1. B2 cobalt aluminide (space group Pm-3m, no. 221): DFT (r2SCAN) DOS within ~0.2 eV of EF 0.346 states/eV per atom, intraband plasma frequency ωp (isotropic average) 3.821 eV, directionally averaged resistivity–mean free path product 19.52 10⁻¹⁶ Ω m²
2. fcc Ir (space group Fm-3m): DFT (LDA) DOS within ~0.2 eV of EF 0.905 states/eV per atom, ⟨vF⟩ 7.993 10⁵ m/s, intraband plasma frequency ωp (isotropic average) 10.94 eV, directionally averaged resistivity–mean free path product 3.620 10⁻¹⁶ Ω m² [measured: Ir (Fm-3m): product of resistivity and mean free path 3.8 10⁻¹⁶ Ω m² (film, 295 K, by Fuchs' model, Fuchs-Sondheimer fit of resistivity against thickness)]
3. IrRe3 (space group I4/mmm, no. 139): MS2 DOS within ~0.2 eV of EF 0.736 states/eV per atom, ⟨vF⟩ 5.730 10⁵ m/s
4. Sn2AuCu2Ag (space group I4mm, no. 107), under an applied pressure of 4.5 GPa: DFT-PBE DOS within ~0.2 eV of EF 0.295 states/eV per atom
5. RuPdNi2Ge4 (space group Pm), -2.25% biaxial strain in the (001) plane, other dimensions held: DFT (r2SCAN) DOS within ~0.2 eV of EF 0.289 states/eV per atom, E_strain 18.08 meV/atom, mean in-plane normal stress in the tension-positive convention -9.307 GPa
6. Ga2SeTe2 (space group R3m, no. 160): DFT (LDA) DOS within ~0.2 eV of EF 0.429 states/eV per atom
7. CrMnSb2 (space group P-3m1): r2SCAN+rVV10 DOS within ~0.2 eV of EF 0.410 states/eV per atom, ⟨vF⟩ 5.713 10⁵ m/s, spin polarization near the Fermi level 24.91 %, maximum local spin moment 3.688 μ_B
8. AlB3N2As2 (space group P3m1, no. 156): SCAN DOS within ~0.2 eV of EF 0.178 states/eV per atom
9. MnHgS2 (space group R3m, no. 160): DFT-PBEsol (remark: not the ground state; doubtful) DOS within ~0.2 eV of EF 0.056 states/eV per atom, spin polarization near the Fermi level 1.78 %
10. SrAg2As2 (space group I4/mmm), on the lattice of SrNi2As2: DFT (r2SCAN) DOS within ~0.2 eV of EF 0.335 states/eV per atom
11. Nb3C2 (space group P6_3/mmc, no. 194): DFT-PBEsol DOS within ~0.2 eV of EF 0.675 states/eV per atom
12. Pt5Ba (space group P6/mmm, no. 191), (0001) plane strained biaxially by -1.5%: DFT (r2SCAN) DOS within ~0.2 eV of EF 0.567 states/eV per atom, mean in-plane normal stress in the tension-positive convention -3.652 GPa
13. TiCaAsBr (space group Pmm2, no. 25): DFT (r2SCAN) (remark: doubtful: the run may have ended in a false, metastable or unconverged electronic or spin state) DOS within ~0.2 eV of EF 0.773 states/eV per atom, ⟨vF⟩ 2.995 10⁵ m/s, spin polarization near the Fermi level 13.59 %, maximum local spin moment 0.331 μ_B
14. famatinite Cu3SbS4 (space group I-42m), +3% biaxial strain in the (100) plane: DFT (r2SCAN) DOS within ~0.2 eV of EF 0.165 states/eV per atom, E_strain 8.409 meV/atom, mean in-plane normal stress in the tension-positive convention 2.357 GPa
15. SrFeO2 (space group P4/mmm), +2.4% biaxial strain in the (001) plane: WC DOS within ~0.2 eV of EF 0.489 states/eV per atom, ⟨vF⟩ 3.254 10⁵ m/s, spin polarization near the Fermi level -68.36 %, maximum local spin moment 2.807 μ_B, E_strain 12.40 meV/atom, mean in-plane normal stress in the tension-positive convention 5.945 GPa [measured: unstrained SrFeO2 (P4/mmm): ordered moment 3.6 μB (for Fe, 10 K, neutron powder diffraction)]
16. gamma-CuTi (space group P4/nmm, no. 129), under an applied pressure of 15 GPa: PW91 DOS within ~0.2 eV of EF 0.550 states/eV per atom, ⟨vF⟩ 4.161 10⁵ m/s
17. MoZrN2 (space group P4/mmm, no. 123), lattice fixed to that of ZrTiN2: DFT-PBEsol DOS within ~0.2 eV of EF 0.632 states/eV per atom, ⟨vF⟩ 5.244 10⁵ m/s
18. SnTaS3Se, isolated sheet, biaxially strained in plane by +1%: DFT (LDA) DOS within ~0.2 eV of EF 0.370 states/eV per atom
19. PdTiSi2 (space group P2_1/m, no. 11), (100) plane strained biaxially by +1.6%: revPBE DOS within ~0.2 eV of EF 0.351 states/eV per atom
20. Cu2AuAsSe4 (space group P-42m, no. 111): PW91 DOS within ~0.2 eV of EF 0.634 states/eV per atom
21. SnAg2Sc2 (space group P4/mbm, no. 127): DFT-PBE DOS within ~0.2 eV of EF 0.534 states/eV per atom
22. InAu3Sb (space group P2/m, no. 10), +1.5% uniaxial strain parallel to [001]: vdW-DF-cx DOS within ~0.2 eV of EF 0.355 states/eV per atom
23. HfTiNbWN4 (space group P2/m): DFT (r2SCAN) DOS within ~0.2 eV of EF 0.409 states/eV per atom
24. GaAuMg (space group P-62m, no. 189), (11-20) plane strained biaxially by -1%: MS2 DOS within ~0.2 eV of EF 0.280 states/eV per atom